First-principles data

Task: estimate the TPSS result for the (110) zinc blende ZnSe surface (8.0 Å film).
Answer: electron affinity 3.61 eV
In the lab, it shows an electron affinity of 4.12 eV ((110) face, photoemission ionisation energy minus band gap).

Task: estimate the PBE result for a Ga substitutional on Zn (site 2 of 3) in Mg4Zn3O7 (R3m) (11.1% Ga).
Answer: lattice constant a 3.048 Å, lattice constant c 52.14 Å, mean distance from the doped site to its 6 nearest neighbours 2.089 Å and change in volume per atom 1.403 %

Task: estimate the PBE+D3(BJ) result for LiAuI4 (P21/c).
Answer: electron effective mass 0.61 m_e

Task: estimate the PBE result for the (11-20) ordered Si0.5Ge0.25Sn0.25 surface (P3m1) (6.2 Å film, hydrogen-capped).
Answer: ionization potential 5.09 eV

Task: estimate the r²SCAN result for the (111) surface of diamond cubic Si (Fd-3m) (12.6 Å film, hydrogen-capped).
Answer: electron affinity 3.71 eV

Q: What does PBEsol give for Al5GaP2As4 (Cm)?
A: The calculated band gap is 1.32 eV.

Q: What does MACE-MPA-0 (machine-learned potential) give for ordered Pt3Si1.5Ge0.5 (C2/m)?
A: The bulk modulus is 195 GPa.

Q: What does LDA give for the neutral Se vacancy (site 1 of 3) in Mo4S3Se3Te2 (Pm) (24-atom cell)?
A: The calculated gap between filled and empty levels is 0.000 eV.

Q: What does BLYP give for the (11-20) surface of CuNiSeTe (R3m) (7.3 Å film)?
A: The density of states within about 0.2 eV of the Fermi level is 0.530 states/eV per atom.

Q: What does PBEsol give for the (100) TiTaGe2Si2 surface (C2) (4.2 Å film)?
A: The surface energy is 1.65 J/m2.

Task: estimate the LDA result for NaYAgIn (P4mm) (remark: doubtful).
Answer: mean Fermi velocity 3.461 10⁵ m/s

Q: What does WC give for the (100) ZrPtSi2 surface (Pmn21) (6.1 Å film)?
A: The density of states within about 0.2 eV of the Fermi level is 0.500 states/eV per atom.

Q: What does HSE06@PBE give for Pb substituting for Sn in a sheet of SnPS3 (1 in 6)?
A: The electron affinity is 3.89 eV.

Task: estimate the rev-vdW-DF2 result for a neutral C vacancy (next to 5 Ta and 1 V) in Ta2VC3 (I4/mmm) (30-atom cell, from the pure elements) (remark: doubtful: it includes the strain energy of another functional's geometry).
Answer: formation energy 0.86 eV

Q: What does PBE0 give for ordered AlP0.75As0.25 (R3m)?
A: The calculated widest gap near the Fermi level is 2.726 eV and the calculated gap between filled and empty levels is 2.726 eV.

Task: estimate the LDA result for a Sc substitutional on Zr (site 1 of 2) in Zr2TaNbN4 (Pmm2) (25% Sc).
Answer: density of states within about 0.4 eV of the Fermi level 0.345 states/eV per atom

Q: What does PBEsol give for the (001) GdGaO3 surface (C2/m) (17.3 Å film)?
A: The largest spin moment on one atom is 6.792 μB.

Q: What does AM05 give for the (010) TiVO4 surface (Cmmm) (13.0 Å film)?
A: The work function is 5.13 eV.

Task: estimate the PBE+D3(BJ) result for a neutral Se-on-W antisite in WMoSSe3 (P3m1) (24-atom cell, from the pure elements).
Answer: formation energy 5.23 eV

Q: What does r²SCAN give for a Sb substitutional on Ti (3-fold site) in NaBiTi2O6 (R3) (1 in 8)?
A: The lattice constant a is 5.489 Å, the lattice constant c is 13.65 Å, the mean distance from the doped site to its 3 nearest neighbours is 1.965 Å and the change in volume per atom is 1.013 %.

Q: What does HSE06 give for a (110) film of Cs2WCl6 (about 7 Å thick, with I for the outermost Cl)?
A: The calculated smallest direct gap is 0.318 eV.

Task: estimate the r2SCAN+D3(BJ) result for VMo3Te4S4 (Pm).
Answer: volume 21.3 Å³/atom

Task: estimate the PBEsol result for the (100) monoclinic CoGe surface (17.4 Å film).
Answer: density of states within about 0.2 eV of the Fermi level 0.708 states/eV per atom

Q: What does PBE give for B2 CoFe (Pm-3m)?
A: The magnetic moment is 2.27 μB/atom.
Experiment gives it a saturation moment per atom of 2.42 μB (ordered alloy).

Q: What does r²SCAN give for a neutral Cd self-interstitial in Mg5ZnCdSe7 (Imm2) (28-atom cell)?
A: The largest shift of a host atom is 2.985 Å.

Q: What does r²SCAN give for the (001) CoB surface (Pnma) (5.8 Å film)?
A: The work function is 5.15 eV.

Task: estimate the PBEsol result for the (10-10) delafossite CuInO2 surface (4.8 Å film).
Answer: work function 5.58 eV

Task: estimate the r²SCAN result for CuAl2-type CrSb2 (I4/mcm).
Answer: density of states within about 0.4 eV of the Fermi level 0.585 states/eV per atom, spin polarisation near the Fermi level 17.77 % and largest spin moment on one atom 3.315 μB
Experiment gives CrSb2 (marcasite, Pnnm) an ordered moment of 1.94 μB (for Cr, neutron diffraction).

Q: What does LDA give for ScSbSeTe2 (R3m)?
A: The lowest optical phonon at the zone centre (negative if imaginary) is 55.38 cm⁻¹.

Task: estimate the PBE result for the (001) rock salt CdS surface (8.1 Å film) (remark: doubtful: it includes the strain energy of another functional's geometry).
Answer: surface energy 0.21 J/m2

Q: What does MACE-MPA-0 (machine-learned potential) give for Ta2NbWCo12 (I4/mmm)?
A: The transverse speed of sound in a polycrystal is 3.280 km/s and the elastic Debye temperature is 474.1 K.

Task: estimate the PBE result for the (100) ordered W0.6Mo0.4 surface (C2/m) (12.8 Å film).
Answer: density of states within about 0.2 eV of the Fermi level 0.733 states/eV per atom